DFT results

formula, space group, system, measured, functional, remark, volume [Å³ per atom]
Ni6Ag2SnPb11, Pm, -, -, MACE-MPA-0 (machine-learned potential), -, 23.3
LaFe2Pb, P63/mmc, -, -, r2SCAN meta-GGA, doubtful, 22.9
Sc5Al, P-62m, -, -, revTPSS, -, 22.3
CaZrSO6, P312, -, -, DFT (PBEsol), -, 12.0
zirconium(IV) telluride (ZrTe2), I-42d, -, -, DFT (PBEsol), -, 36.7
Ag3PSe4, Pmn21, +1.6% biaxial strain in the (100) plane, -, HSE06 hybrid DFT, doubtful: this method may have relaxed the cell to another structure than the given one, 25.6
CaCo2Si2, I4/mmm, -, -, HSE06 hybrid DFT, -, 14.6
ZrSnSe2Te2, P-3m1, -1.5% biaxial strain in the (0001) plane, -, r2SCAN+D3(BJ), -, 28.5
Hf3Br2Cl4, P3m1, -1.5% biaxial strain in the (0001) plane, -, PET-OMat-S+D3(BJ) (machine-learned potential), -, 21.6
ordered Mn8Sn0.5Ge0.5, C2/m, +2.4% uniaxial strain along [010], -, r2SCAN meta-GGA, -, 11.3
Pd8Ni3Pt, P1, +1.6% uniaxial strain along [100], -, EAM (force field), -, 14.0
Ni3CuAl2, P3m1, -2.4% biaxial strain in the (11-20) plane, -, HSE06 hybrid DFT, -, 11.7
neptunium(III) iodide (NpI3), P63/m, -, -, r2SCAN meta-GGA, not the ground state, 39.2
dithallium selenide (Tl2Se), P-3m1, -, -, DFT-LDA, doubtful: it relaxed to a cell whose proportions differ from the given one's by over 8%, 29.5
HfZr2S6, P-3m1, -, -, DFT-LDA, -, 18.0
H-type lanthanum pyrosilicate, P-1, +0.75% uniaxial strain along [010], unstrained La2Si2O7 (P-1): volume 13.17 Å³/atom (diffraction), r2SCAN meta-GGA, -, 13.3
MoRh2Pt, Pmm2, +1.5% uniaxial strain along [010], -, vdW-DF-C09, -, 14.4
Li2InICl2, I-42m, -, -, PET-MAD-S 1.6 (machine-learned potential), -, 26.7
La3Al15Hf5O37, Cc, -, -, r2SCAN+D3(BJ), doubtful: the cell isn't fully relaxed, 10.9
W5TiN6, P3m1, -, -, HISS+SOC, -, 11.5
ordered Hf0.5Zr0.5Rh2, F-43m, -, -, DFT (PBEsol), -, 16.0
In3IrO6, R-3, -, -, DFT (PBEsol), -, 12.7
C8H6S2, P21/c, -, "volume 11.00 Å³/atom (100 K, diffraction)", r2SCAN+D3(BJ)-ATM, -, 11.6
HgZn2Te3, Cm, Imm2 order, -, PET-OMat-S (machine-learned potential), -, 31.8
ordered Sn0.5Ge0.5Se0.25S0.25Te0.5, Pm, at 3 GPa, -, r2SCAN meta-GGA, -, 25.5
Nb4Mn4Ru4Al3Ga, P-43m, -, -, DFT (PBEsol), -, 13.8
Hf3Pd2Pb3, P-62m, -, -, r2SCAN meta-GGA, -, 21.2
Ta2Au2C, R-3m, -, -, r2SCAN+SOC, -, 15.3
BaLi2GeS4, I-42m, -, -, DFT (PBEsol), -, 21.8
ordered Zr0.5Hf0.5O2, R-3m, -, -, DFT (PBEsol), -, 10.7
ZrPt2Ga, P42/mmc, -, -, SevenNet-0 (machine-learned potential), -, 17.0
In3Ga3PSb5, Pm, +1.6% uniaxial strain along [001], -, PET-MAD-S 1.6 (machine-learned potential), -, 30.6